Simulation summary

We ran PET-MAD-S 1.6 (machine-learned potential) on the (110) surface of Pd5Ge in C2/m (13.3 Å film) and found that its surface energy is 1.42 J/m2.
When SrZn3 in R-3m is calculated with r2SCAN, the volume is 22.5 Å³/atom.
We ran r2SCAN on a neutral Mg antisite on the Ga site (MgGa) in GaMgNiRu in F-43m, #216 (periodic cell with 32 atoms) and found that its density of states within about 0.4 eV of the Fermi level is 0.442 states/eV per atom.
We ran mBEEF on CuGaInTe4 in P222, #16 and found that its density of states within about 0.4 eV of the Fermi level is 0.541 states/eV per atom.
We ran rVV10 on AgSb2Te4 in R-3m, #166 and found that its elastic constant C33 is 52.07 GPa, its elastic constant C44 is 14.19 GPa and its Poisson's ratio (Hill average) is 0.359.
We ran r2SCAN on the (11-20) Cd3Hg2STe4 surface in R3m, #160 (9.0 Å thick layer) and found that its electron affinity is 4.04 eV.
When P replacing Te (PTe) in HgS3TeZn3 in P3m1, #156 (substitution level 1/4) is calculated with HSE06, the theoretical gap between filled and empty levels is 0.000 eV.
We ran r²SCAN+SOC on the (11-20) surface of CaMgAu2 in R-3m (7.0 Å film) and found that its work function is 3.15 eV.
We ran PBEsol on B replacing Te (BTe) (site 2 of 2) in mitrofanovite Pt3Te4 (substitution level 1/16) and found that its substitution energy is 2.01 eV.
When F replacing O (FO) in La2MgOY in P4/mmm, #123 (substitution level 1/6) is calculated with r2SCAN, the density of states within about 0.4 eV of the Fermi level is 0.813 states/eV per atom.
When the (110) NiZn3Zr4 surface in P4/mmm, #123 (11.5 Å thick layer) is calculated with HSE06 (remark: doubtful: it includes the strain energy of another functional's geometry), the surface energy is 1.74 J/m2.
When W6IrCo in Pm-3 is calculated with r2SCAN, the lattice constant a is 4.950 Å.
We ran r2SCAN on the (010) CsHg2InSe4 surface in I222, #23 (12.6 Å thick layer) and found that its electron affinity is 3.85 eV.
When Co5FeHf4Mn2 in C2/m, #12 is calculated with r2SCAN (remark: doubtful), the energy of formation is -0.31 eV/atom.
We ran r2SCAN on AuCuSe3Te in P2_1/m, #11 and found that its lattice constant a is 4.746 Å, its lattice constant b is 7.522 Å and its lattice constant c is 8.287 Å.
When Hf replacing Ta (HfTa) in MnPt2Ta in P4/mmm, #123 (substitution level 1/8) is calculated with optB86b-vdW (remark: doubtful: it includes the strain energy of another functional's geometry), the substitution energy is -1.03 eV.
When Bi4Cd3MgNa2Rb2 in Fmm2, #42 is calculated with r2SCAN, the elastic Debye temperature is 125.8 K.
We ran PBEsol on Ga substituting for Ta in TaB2 in P-3m1 (1 in 18) and found that its substitution energy is 4.04 eV.
We ran PBEsol+DMFT on BNi6Sc2 in Fm-3m, #225 and found that its largest lasting moment of a d shell in the paramagnet is 0.073 μB, its largest instantaneous moment of a d shell is 1.006 μB and its mass enhancement of the quasiparticles is 1.267.
We ran TM on Cd replacing Pd (CdPd) in Al4Ir3La2Pd in P-4m2, #115 (substitution level 1/4) (remark: doubtful: it includes the strain energy of another functional's geometry) and found that its substitution energy is 1.90 eV.
We ran PET-OMAD-S (machine-learned potential) on Ge2SiZr3 in C2/c, #15 and found that its volume is 18.0 Å³/atom.
When the (001) surface of Sr2P in Fd-3m (6.2 Å film) is calculated with PBEsol, the surface energy is 0.44 J/m2.
When a neutral vacant N site (VN) in Ca3GeN3 in R-3, #148 (28-atom supercell, referenced to the pure elements) is calculated with LDA (remark: doubtful: it includes the strain energy of another functional's geometry), the defect formation energy is 2.59 eV.
We ran r2SCAN on the (010) BaF8Sn2V surface in P-1, #2 (11.0 Å thick layer) and found that its net moment is 0.25 μB/atom.
When the (100) FrTe2V surface in C2/c, #15 (11.3 Å thick layer) is calculated with PBEsol, the surface energy is 0.18 J/m2.
We ran r2SCAN on a neutral Rh antisite on the Pd site (RhPd) in In4Pd2Rh in I4/mmm, #139 (28-atom supercell, referenced to the pure elements) and found that its defect formation energy is 0.03 eV.
When H4CrO2Cl2 in C2/m is calculated with HSE06 (remark: not the ground state), the theoretical widest gap near the Fermi level is 3.549 eV, the theoretical gap between filled and empty levels is 3.549 eV and the largest spin moment on one atom is 3.291 μB.
When the (0001) Al2Mg3Pd4 surface in P-3m1, #164 (8.4 Å thick layer) is calculated with HSE03 (remark: doubtful: it includes the strain energy of another functional's geometry), the surface energy is 0.87 J/m2.
When the (110) CuScSrTe3 surface in Cmcm, #63 (4.0 Å thick layer) is calculated with WC, the electron affinity is 3.71 eV.
When the (100) Ir2Si surface in Pnma, #62 (10.5 Å thick layer) is calculated with r²SCAN+SOC, the density of states within about 0.2 eV of the Fermi level is 0.635 states/eV per atom.
As measured, S2Sn (P63mc) has a band gap of 2.22 eV (4-layer polytype, optical absorption). We ran rVV10 on 4H-S2Sn in P6_3mc, #186 and found that its theoretical widest gap near the Fermi level is 0.842 eV and its theoretical gap between filled and empty levels is 0.842 eV.
We ran r²SCAN+rVV10 on O substituting for F in LuF3 in Pm-3m (1 in 24) and found that its net spin moment of the cell is 1 μB and its largest spin moment on one atom is 0.835 μB.